| Compound | Space group | Case | experiment | Theory | Remark | Result |
|---|---|---|---|---|---|---|
| tetragonal FePTa4 | No. 124 | biaxial ε∥ = +2.4%, (001) plane | - | LDA | - | density of electronic states g(E) within roughly 0.4 eV on either side of the Fermi level 0.907 states/eV per atom |
| monoclinic SeSnTe | No. 12 | - | - | optB88-vdW | - | theoretical band gap Eg 0.0 eV |
| bcc Ge | - | - | - | SCAN+rVV10 | - | theoretical band gap Eg 0.0 eV |
| monoclinic Ca5MgSTe5 | No. 8 | biaxial ε∥ = +1.5%, (100) plane | - | evGW0@r²SCAN | - | theoretical band gap Eg 3.2 eV |
| cubic Cu3P | No. 221 | - | Cu3P (P63cm): volume 12.48 Å³/atom (diffraction) | optB88-vdW | - | volume 22 Å³/atom |
| orthorhombic Hg6Mg2Sr | No. 71 | - | - | HSE | - | volume 25 Å³/atom |
| monoclinic CdO6Ta2 | No. 12 | - | - | HSE | - | volume 13 Å³/atom |
| rhombohedral AsAu2Se | No. 166 | - | - | HSE12s | - | volume 20 Å³/atom |
| orthorhombic Al6AsSb5 | No. 25 | - | - | M08-SO | - | theoretical band gap Eg 3.2 eV |
| rutile O2Pb | - | under +3% shear between [001] and [110] | - | r²SCAN | - | elastic strain energy 1.901 meV per atom; shear stress σs 1.426 GPa |
| triclinic FeNi2Pt3 | No. 1 | P1 ordering | - | r²SCAN-L | - | net magnetization 0.9 Bohr magnetons per atom |
| La2CCl2 | P-3m1 | on the lattice of Gd2CCl2 | - | TASK | - | average electron effective mass 0.52 m0 |
| triclinic C9H5N | No. 2 | biaxial ε∥ = +1.5%, (001) plane | - | vdW-DF-cx | - | theoretical smallest direct gap 2.992 eV |
| monoclinic C7H8N4Se | No. 4 | - | - | r²SCAN+D3(BJ) | - | D_calc 1.828 g cm⁻³; average nearest-neighbor distance 1.197 Å; lattice parameter b 5.500 Å; c-axis lattice parameter 17.34 Å; lattice angle β of the conventional cell 91.38 deg; mean first-shell distance at the Se site 1.829 Å |
| orthorhombic Fe5MnPt6 | No. 65 | - | - | GGA-PBEsol | - | density of electronic states g(E) within roughly 0.4 eV on either side of the Fermi level 0.828 states/eV per atom; electron spin polarization in an energy window around EF -18.61 %; largest on-site spin moment 3.405 Bohr magnetons |
| orthorhombic Cs3CuGe4 | No. 59 | - | - | r²SCAN | - | volume 36 Å³/atom |
| rhombohedral O6ScY3 | No. 148 | (10-10) plane strained biaxially by +2.25%, remaining dimensions unchanged | - | HSE | - | theoretical band gap Eg 5.9 eV |
| trigonal Al3Ga5SSe7 | No. 156 | 1.5 GPa | - | r²SCAN+D3(BJ) | - | theoretical smallest direct gap 1.296 eV |
| triclinic C12H12N2Te2 | No. 2 | +2.4% axial strain in the [001] direction | - | HSE06+D3(BJ) | - | theoretical band gap Eg 2.1 eV |
| hexagonal Ga3Ge2NiSc3 | No. 189 | - | - | GGA-PBEsol | - | C33 190.3 GPa; C44 85.79 GPa; Poisson's ratio (Voigt–Reuss–Hill average) 0.265; longitudinal acoustic velocity (polycrystalline average) 5.377 km/s; speed of sound (shear waves, polycrystal) 3.040 km/s; Debye temperature ΘD from the average sound velocity 396.0 K |
| tetragonal Co8Sn | No. 139 | treated as non-magnetic | - | WC | doubtful: it includes the strain energy of another functional's geometry | energy relative to the ferromagnetically initialized state 153.8 meV per Co atom |
| rhombohedral AlBiO3 | No. 161 | +2.4% [11-20] uniaxial strain, lateral dimensions fixed | - | HSE | - | theoretical smallest direct gap 4.143 eV; elastic strain energy 5.375 meV per atom; longitudinal stress in uniaxial tension (+) or compression (−) 6.770 GPa |
| monoclinic HfO6Y2Zn | No. 12 | - | - | HSE | - | theoretical band gap Eg 5.4 eV |
| BeCuGaSe3 | Cc | - | - | HSE | - | theoretical smallest direct gap 2.155 eV |
| trigonal CNb2 | No. 164 | under +1.2% shear between [1-100] and [11-20] | - | GGA-PBEsol | - | density of electronic states g(E) within roughly 0.2 eV on either side of the Fermi level 0.490 states/eV per atom; mean Fermi speed 2.926 10⁵ m/s; elastic strain energy 0.828 meV per atom; shear stress σs 1.619 GPa |
| orthorhombic FeO4Si4 | No. 65 | - | - | PBEsol+DMFT | - | largest lasting magnetic moment of any d shell in the paramagnetic regime 2.470 Bohr magnetons; largest instantaneous d-shell magnetic moment 2.711 Bohr magnetons |
| tetragonal In2S8Zn5 | No. 119 | +1.6% axial strain in the [110] direction | - | HSE | - | volume 22 Å³/atom |
| Sc3Cu3SeS5 | P31m | - | - | GGA-PBEsol | - | volume 18 Å³/atom |
| Pb4GaTaO8 | Cmmm | - | - | GGA-PBEsol | - | directionally averaged hole effective mass (harmonic mean) 0.440 m0; median energy of optical transitions 5.347 eV |
| Fe2Ru9Cu | P4/mmm | -1.5% biaxial strain in the (001) plane | - | LDA | - | net magnetization 0.0 Bohr magnetons per atom |
| tetragonal PSbTe | No. 129 | - | - | LDA (VWN) | doubtful | density of electronic states g(E) within roughly 0.2 eV on either side of the Fermi level 0.598 states/eV per atom |
| NiVSb2 | P63/mmc | - | - | MACE-MPA-0 (machine-learned potential) | - | volume 19 Å³/atom |